DFT results

crystal & symmetry & case & experiment & method & result \\
\hline
orthorhombic TaNbRu3 & Cmcm, #63 & - & - & MS-PBEl & enthalpy of formation -0.21 eV/atom \\
Ca2TiSnO6 & Fm-3m & - & - & DFT-r2SCAN & maximum zone-centre vibrational frequency of the computational cell 889.4 cm⁻¹ \\
monoclinic RbK2InCl4 & P2/m, #10 & +1.5% biaxial strain in the (001) plane, other dimensions held & - & DFT-r2SCAN & energy difference ΔE with respect to the unstrained lattice 1.835 meV/atom; average of the two in-plane principal stresses (tension taken as positive) 0.574 GPa \\
rhombohedral CaMgPtGaO6 & R3, #146 & - & - & DFT-PBEsol & electronic DOS in a window of about ±0.4 eV centered on the Fermi energy 0.459 states/eV per atom; Voigt–Reuss–Hill shear modulus 64.26 GPa; VRH-averaged elastic modulus E 171.3 GPa; elastic stiffness constant C11 282.9 GPa; elastic stiffness constant C12 148.7 GPa; elastic stiffness constant C13 126.7 GPa \\
monoclinic AlInGa2N2As2 & Pm, #6 & +4.5% biaxial strain in the (001) plane & - & DFT-r2SCAN & lattice constant a 6.178 Å; b 3.831 Å; c lattice constant 6.192 Å; mass density 5.203 g/cm^3; average distance from each atom to its closest neighbor 2.155 Å; minimum first-shell distance around Ga 1.981 Å \\
monoclinic Au2CaSnS3Te & Cm, #8 & - & - & DFT-PBEsol & cell volume per atom 25.6 A^3/atom \\
Sc3ZnGa2 & P4/mmm & - & - & DFT-r2SCAN & cell volume per atom 18.5 A^3/atom \\
palladinite (palladium oxide) & - & +2% uniaxial strain along [001] & unstrained PdO (P42/mmc): volume 12.23 Å³/atom (diffraction) & LAK & cell volume per atom 13.3 A^3/atom \\
TaNbPt2S6Se2 & Cm & -4.5% biaxial strain in the (001) plane & - & rVV10 & wavenumber of the lowest-lying optical phonon at the Brillouin zone centre (negative if imaginary) 67.25 cm⁻¹ \\
tetragonal Mg4ZnS5 & I-4m2, #119 & - & - & mBJ & CBM effective mass 0.34 m_0 \\
tetragonal MgHgPb2P4 & I-4, #82 & - & - & MS2 & calculated VBM–CBM gap 0.00 eV \\
rhombohedral CaB2HfO6 & R-3c, #167 & -2.4% biaxial strain in the (0001) plane & - & PBE0+SOC & calculated VBM–CBM gap 7.70 eV \\